When BaAlGeF (P4/nmm) is calculated with r2SCAN+rVV10, for the best-conducting or the mean polarisation, the photon energy for an interband contribution of 1 to the imaginary permittivity (light polarized along the best-conducting direction or polarization-averaged) is 0.54 eV.

We ran r2SCAN+U on monoclinic Mg₄Fe₃GaO₄(BO₃)₄ (Pm, monoclinic) (remark: without LO-TO splitting) and found that its highest phonon wavenumber at q = 0 (without LO–TO splitting) is 1434 cm^-1.

We ran DFT (r2SCAN) on the (113) surface of Pd13Te2 (P-1) and found that its E_vac − EF is 4.99 eV.

When hexagonal LuGaO₃ (P6₃cm, hexagonal) (temperature: 300) is calculated with hybrid DFT (HSE06), the largest eigenvalue of the κl tensor at room temperature (HSE06 + BTE) is 15.55 W m⁻¹ K⁻¹, the κL,avg (300 K, isotopically pure, BTE, HSE06) is 13.85 W m⁻¹ K⁻¹, the proportion of heat-carrying phonon scattering due to 4-phonon interactions at room temperature (Peierls-Boltzmann equation, HSE06 hybrid functional) is 4.0 %, the HSE06 BTE mean free path Λ50 at 50% thermal conductivity accumulation at room temperature is 131.3 nm, the lattice contribution to the a-axis thermal conductivity at room temperature (HSE06 + BTE) is 12.83 W m⁻¹ K⁻¹ and the lattice thermal conductivity along the b axis at room temperature from the Boltzmann transport equation with HSE06 is 12.83 W m⁻¹ K⁻¹.

We ran DFT (PBEsol) on CaCo2O4 (Pnma) (temperature: 300) and found that its c-axis lattice thermal conductivity at room temperature (BTE, PBEsol) is 15.39 W m⁻¹ K⁻¹.

We ran DFT (r2SCAN) on monoclinic Sc₃Se₂S₂ (C2/m, monoclinic) and found that its shear modulus μ is 47 GPa and its Young modulus is 114 GPa.

We ran r2SCAN+rVV10 on AgHg2BS4 (Pmn21) and found that its theoretical band gap is 1.02 eV.

We ran r2SCANh on triclinic Sc₃MoN₄ (P-1, triclinic) and found that its atomic volume is 10.8 Å³ per atom.

When CuSn2Sb3 (P3m1) is calculated with r2SCAN+rVV10, for the best-conducting or the mean polarisation, the first plasmon energy Ep (best-conducting or mean polarisation) is 14.57 eV.

We ran r2SCAN+rVV10 on cubic Cu₃TiTe₄ (P-43m, cubic) and found that its shear modulus μ is 15 GPa and its Young modulus is 40 GPa.

When monoclinic IrSbSe₄ (C2/m, monoclinic) is calculated with r2SCAN+rVV10, the atomic volume is 23.9 Å³ per atom.

We ran r2SCAN+rVV10 on tetragonal MoNi₈ (I4/mmm, tetragonal) and found that its shear modulus μ is 101 GPa and its Young modulus is 267 GPa.

When monoclinic CuMnO₂ (start: r²SCAN) is calculated with G₀W₀@r2SCAN, the QP gap Eg from r2SCAN-based G0W0 is 1.59 eV, the smallest direct QP gap between same-spin bands from single-shot GW on r2SCAN is 1.84 eV, the splitting between majority- and minority-spin conduction band minima in r²SCAN-based G0W0 is 0.00 eV and the energy separation between the spin-up and spin-down valence band maxima in single-shot GW starting from r2SCAN is 0.00 eV.

When orthorhombic perovskite lanthanum gallate is calculated with DFT (r2SCAN), the maximum directional lattice thermal conductivity at room temperature from the Boltzmann transport equation with r2SCAN is 5.42 W m⁻¹ K⁻¹.

When rock-salt zirconium carbide (Fm-3m, cubic) is calculated with a learned potential, at 300 K with vibrations, on a structure that the potential relaxed and DFT didn't, the mean atomic volume at room temperature from a machine-learned force field with lattice vibrations is 12.94 Å³ per atom. When it is measured, the volume is 12.98 Å³/atom (298 K, diffraction).

When the (10-12) surface of Fe5Si (P-3m1) is calculated with DFT (r2SCAN), the surface energy γ is 2.42 J m-2.

When Fe4Co3Ge (R-3m) is calculated with DFT (r2SCAN), the magnetic moment is 2.04 μB/atom.

We ran DFT (r2SCAN) on tetragonal NiRhSn₄ (P4/mmm, tetragonal) and found that its B0 is 103 GPa.

When the (203) facet of triclinic CdSnGeAsP (P1, triclinic) is calculated with DFT (r2SCAN), the surface energy γ is 0.65 J m-2.

We ran the Boltzmann equation for a metal (on r2SCAN's electron-phonon coupling, with PBEsol's spin-orbit correction) on tetragonal HfTa₂N (P4/nmm, tetragonal) and found that its electronic mean free path ℓ at room temperature is 3.5 nm, its phonon-limited electrical resistivity at room temperature is 37.66 μΩ·cm, its electrical resistivity of a square nanowire 8 nm wide at room temperature (r2SCAN, with any SOC correction) is 43.8 μΩ·cm, its Drude momentum relaxation time of electrons at room temperature in r2SCAN, with any spin-orbit coupling correction included is 6.7 fs, its resistivity anisotropy ρ_max/ρ_min (r2SCAN, with any spin-orbit correction) is 1.83 and its r2SCAN electron-phonon resistivity at room temperature in the lowest-resistivity direction, including any SOC correction is 31.98 μΩ·cm.

When monoclinic CuTaO₃ (C2/m, monoclinic) is calculated with strained cells' stresses (r2SCAN+U), the longitudinal modulus CL as entered in AMSET is 104 GPa.

When trigonal BaZrTeO₆ (P-31c, trigonal) is calculated with DFT (r2SCAN), the ΔEf is -2.56 eV per atom.

We ran r2SCAN+rVV10 on tetragonal GdPt₃Si (P4mm, tetragonal) and found that its theoretical density is 14.50 g/cm3, its ΔE vs. competing phases is -38 meV atom⁻¹, its atomisation energy per atom is 6.62 eV per atom and its N(EF) is 0.47 per eV per atom.

When the (21-31) surface of Zr3N (P6322) is calculated with DFT (r2SCAN), the surface energy γ is 2.07 J m-2.

We ran hybrid DFT (HSE06) on θ-alumina (temperature: 300) and found that its HSE06 lattice thermal conductivity κ_lat in the c direction at room temperature from the phonon Boltzmann equation is 33.75 W m⁻¹ K⁻¹. As measured, Al2O3 (α, corundum, R-3c) has a thermal conductivity of 33 W/(m K) (single crystal, along c, undoped).

We ran Boltzmann equation in the hybrid HSE06 on orthorhombic Y₄Ga₂O (Cmce, orthorhombic) (temperature: 300) and found that its mean ratio of phonon linewidth to phonon frequency at room temperature from the Boltzmann equation with HSE06 force constants is 28.86 %.

We ran DFT (r2SCAN) on rhombohedral Pd₄Zn (R-3m, rhombohedral) and found that its spectral width of the hyperbolic region is 0.00 eV, its CIELAB chroma is 5, its CIE 1976 lightness (L*) is 85, its a* (CIE 1976 L*a*b*) is 1, its color coordinate b* is 5 and its lowest principal plasma energy is 5.04 eV.

When monoclinic KCaBiCl₆ (P2₁, monoclinic) (temperature: 900, bands: hse06, carriers: electrons, doping: 19) is calculated with perturbation theory (r2SCAN), the electronic dielectric constant supplied to AMSET is 3.0.

We ran DFT (r2SCAN) on Ca5Sb3 (P63/mcm) and found that its atomic volume is 31.0 Å³ per atom. Experiment gives Ca5Sb3 (P63/mcm) a volume of 31.02 Å³/atom (diffraction).

When the (101) facet of monoclinic Y₅NiS₄ (C2/m, monoclinic) (ISPIN = 1) is calculated with DFT (r2SCAN), the E_vac − EF is 2.84 eV.

When rhombohedral Mg₈Mn₃O₁₁ (R-3m, rhombohedral) (temperature: 300, mass of: Mn, mass: 24.3) is calculated with Boltzmann equation in r2SCAN+U, with Mn's mass set to 24.3 (remark: without scattering by spins), the lattice thermal conductivity along the b axis at room temperature (BTE, r2SCAN+U) with the atomic mass of one element modified is 22.63 W m⁻¹ K⁻¹ and the c-axis lattice thermal conductivity at room temperature from the Boltzmann transport equation in r2SCAN+U with the atomic mass of one element modified is 20.29 W m⁻¹ K⁻¹.

When Nb2Co3Si (P63/mmc) is calculated with DFT (r2SCAN), the theoretical density is 8.61 g/cm3, the ΔE vs. competing phases is 35 meV atom⁻¹, the atomisation energy per atom is 5.62 eV per atom and the N(EF) is 1.04 per eV per atom.